Calculated properties

When Mo0.25W0.75S2 (alloy, P63/mmc) is measured, the optical gap is 1.9 eV (1 layer, reflectance contrast at room temperature). optB88-vdW gives W3MoS8 [Pmm2] a calculated electronic band gap of 0.80 eV.
GGA-PBE gives CuFe2CrTi4 [R3m] an enthalpy of formation of -0.20 eV per atom.
GGA-PBEsol gives InBi (indium bismuthide) [Pmmn] an electronic DOS g(EF) of 0.439 states/eV per atom and a Fermi-surface average of vF of 10.49 10⁵ m/s.
vdW-DF-cx predicts that Ag2PbO2 [C2/c] (-1.5% biaxial strain in the (001) plane) (remark: doubtful: it relaxed to a cell whose proportions differ from the given one's by over 8%) has a conduction-band effective mass of 0.41 m_e.